compound  space group  system  theory  remark  result  experiment
Pd  Fm-3m  -  GGA-PBE  -  C44 64.26 GPa; polycrystalline Poisson's ratio ν (Hill average) 0.382; isotropic aggregate VP 4.442 km/s; vt (polycrystal) 1.944 km/s; elastic-constant Debye temperature TD 263.4 K  C44 71.37 GPa (single crystal, 293 K, ultrasonic), Poisson's ratio 0.39 (fcc, 298 K, annealed), longitudinal speed of sound 4540 m/s, or 4.54 km/s (fcc, 293 K), transverse speed of sound 1900 m/s (fcc), Debye temperature 270 K (resistivity, high-temperature value, from about a third of theta to theta)
CsO  Fm-3m  at 1 GPa  MACE-MPA-0 (machine-learned potential)  -  volume 30 Å^3/atom  CsO (Immm) at ambient pressure: volume 26.11 Å³/atom (diffraction)
ordered CsCl0.5Br0.5  P4/mmm  -  HSE06@PBE  -  calculated band gap 5.5 eV  -
PdIrSi2  Pmm2  -  GGA-PBEsol  doubtful: it includes the strain energy of another functional's geometry  ΔHf -0.6 eV atom⁻¹  -
Mg2Al5  I4/mmm  -  r²SCAN  -  density of states within about 0.2 eV of the Fermi energy 0.369 states/eV per atom  -
ordered W0.5Mo0.5Se2  -  freestanding sheet, biaxial strain ε∥ = +1%  GLLB-SC  -  harmonic average of the effective mass of holes over crystal directions 0.483 m_0  -
zincblende MoN  -  -  r2SCAN+D3(BJ)  -  volume 12 Å^3/atom  MoN (P63mc): volume 10.01 Å³/atom (diffraction)
ordered AgI0.5Br0.5  Amm2  -  GFN1-xTB (tight binding)  -  volume 28 Å^3/atom  -